Calculated properties

- Hf2TiN3 in I4/mmm, no. 139: PBEsol elastic tensor component C33 581.8 GPa, elastic tensor component C44 130.0 GPa, Poisson's ratio (Voigt–Reuss–Hill average) 0.247, longitudinal sound speed in the polycrystalline material 6.708 km/s, polycrystalline shear wave velocity 3.886 km/s, Debye characteristic temperature from elastic data 581.2 K
- rock-salt ZrN in Fm-3m, -0.75% biaxial strain in the (001) plane: PBEsol theoretical density 7.500 g/cm^3, average nearest-neighbor distance ⟨dNN⟩ 2.259 angstrom, minimum distance from Zr to its nearest neighbors 2.259 angstrom, first-shell Zr bond distance (max.) 2.283 angstrom, (001) out-of-plane strain 0.296 % [experiment: unstrained ZrN (cubic, Fm-3m): density = 7.09 g/cm³ (298 K)]
- Na4ICl3 in Pm-3m, no. 221: PBEsol theoretical density 2.667 g/cm^3, average nearest-neighbor distance ⟨dNN⟩ 2.936 angstrom, lattice parameter a 5.872 angstrom, mean nearest-neighbour (NN) distance of chlorine for a coordination number of 6 2.936 angstrom, mean nearest-neighbour (NN) distance of iodine for a coordination number of 6 2.936 angstrom
- diamond-cubic Ge in Fd-3m, at 0.5 GPa: r²SCAN cell volume per atom 22.8 Å^3/atom [experiment: Ge (Fd-3m) at ambient pressure: volume = 22.63 Å³/atom (298 K, diffraction)]
- CsSnAs in P63mc, no. 186: PBEsol average electron effective mass 0.37 m_0
- HfZr2N3 in I4/mmm, no. 139: PET-OMAD-S (machine-learned potential) GH 144.1 GPa, VRH-averaged elastic modulus E 363.4 GPa, elastic tensor component C11 432.7 GPa, elastic tensor component C12 221.1 GPa, elastic tensor component C13 108.9 GPa, elastic tensor component C33 542.0 GPa
- TaRuRhCu in P4mm, no. 99: PBEsol elastic tensor component C13 173.5 GPa, elastic tensor component C33 420.4 GPa, elastic tensor component C44 107.6 GPa, direction-averaged ωp 3.890 eV, ab-plane unscreened plasma frequency 4.152 eV, c-axis unscreened plasma energy 3.305 eV
- Al2Cu in Immm, no. 71: LDA (VWN)+SOC electronic density of states near the Fermi level (within about 0.2 eV) 0.340 states/eV per atom, Fermi velocity averaged over the Fermi surface 10.87 10⁵ m/s
- Ti2ScN in P63/mmc, no. 194: r²SCAN cell volume per atom 15.0 Å^3/atom
- zinc blende ZnSe, (001) biaxial strain, ε∥ = -2.4%, ε⊥ = 0: PBE+D3 calculated smallest direct gap 1.470 eV [experiment: unstrained ZnSe (cubic, F-43m): band gap = 2.67 eV (300 K)]
- beta-cristobalite silicon dioxide in I-42d, no. 122, uniaxially strained by +1% along [001]: WC average electron effective mass 0.56 m_0 [experiment: SiO2 (amorphous): electron mass = 0.5 m_e (film, tunnelling effective mass, thermally grown thin oxide, Fowler-Nordheim tunnelling)]
- B2 MgAu in Pm-3m: LDA electronic density of states near the Fermi level (within about 0.2 eV) 0.268 states/eV per atom, Fermi velocity averaged over the Fermi surface 13.85 10⁵ m/s, GH 42.35 GPa, VRH-averaged elastic modulus E 112.7 GPa, elastic tensor component C11 135.6 GPa, elastic tensor component C12 99.16 GPa